Computed values

NiRh2 (space group P-3m1, trigonal) was studied in WC, where its net magnetic moment μ equals 0.17 μB per atom.

PbSnF4 (space group C2221) (+2% biaxial strain in the (010) plane, other dimensions held) was studied in DFT (PBEsol), where its energy relative to the unstrained structure equals 3.363 meV atom⁻¹ and its mean biaxial stress (tension positive) equals 1.583 GPa.

Within rev-vdW-DF2, CdSnTe2 (space group P-6m2, hexagonal) (at a pressure of 6 GPa) is found to have a volume per atom of 28.3 Å3/atom.

PbSi6C7 (space group R3m, rhombohedral) ((0001) plane strained biaxially by -1.5%) was studied in DFT (PBEsol), where its mean density of states in a window of roughly ±0.4 eV centred on E_F equals 0.044 states/eV per atom, its energy relative to the unstrained structure equals 8.334 meV atom⁻¹ and its mean biaxial stress (tension positive) equals -7.980 GPa.

AlCuCo2 (space group P4/mmm, tetragonal) was studied in DFT (PBEsol), where its density equals 7.822 g/cm³, its mean nearest-neighbour (NN) spacing equals 2.428 Å, its cell parameter a equals 2.830 Å, its unit-cell parameter c equals 5.525 Å and its mean distance between the copper site and the 12 closest atoms equals 2.548 Å.

NbTiSiGe (space group Pmmm) was studied in RPBE (remark: doubtful: it includes the strain energy of another functional's geometry), where its heat of formation equals -0.36 eV per atom.

ordered In0.5Al1.5O3 (space group R3, rhombohedral) ((0001) plane strained biaxially by -2%) was studied in DFT (PBEsol), where its (0001) out-of-plane strain equals 1.294 %.

fluorite CdF2 (space group Fm-3m) (-3.6% biaxial strain in the (001) plane, other dimensions held) was studied in GW (G₀W₀@PBE), where its calculated direct band gap equals 6.518 eV. Experiment gives unstrained CdF2 (Fm-3m) a smallest direct gap of 8.7 eV.

Within PBEsol+U, ordered SnS0.5Te0.5 (space group P4/mmm, tetragonal) is found to have a volume per atom of 27.7 Å3/atom.

Within GFN1-xTB (tight binding), Ti4GeC3 (space group P-43m, cubic) is found to have a compression modulus of 107 GPa.

Within RPBE, GaScN2 (space group P4/mmm) is found to have a heat of formation of -0.71 eV per atom.

An isolated sheet of GaTe was studied in r2SCAN meta-GGA, where its minimum optical phonon frequency ω_min at the Γ point (imaginary modes negative) equals 46.59 cm⁻¹.

Within PET-OMAD-S (machine-learned potential), TlBiBr4 (space group Cmmm) is found to have a heat of formation of -0.85 eV per atom.

LiRuIn2 (space group Fm-3m) (+1.5% biaxial strain in the (110) plane) was studied in DFT (PBE), where its minimum optical phonon frequency ω_min at the Γ point (imaginary modes negative) equals 120.9 cm⁻¹.

Within LAK, PNb2VO10 (space group Pm, monoclinic) (remark: doubtful) is found to have an orientationally averaged effective hole mass (harmonic average) of 4.436 m0.

Na3H6TaO7 (space group R3, rhombohedral) ((0001) plane strained biaxially by +1.6%) was studied in DFT (PBE), where its volume per atom equals 10.6 Å3/atom.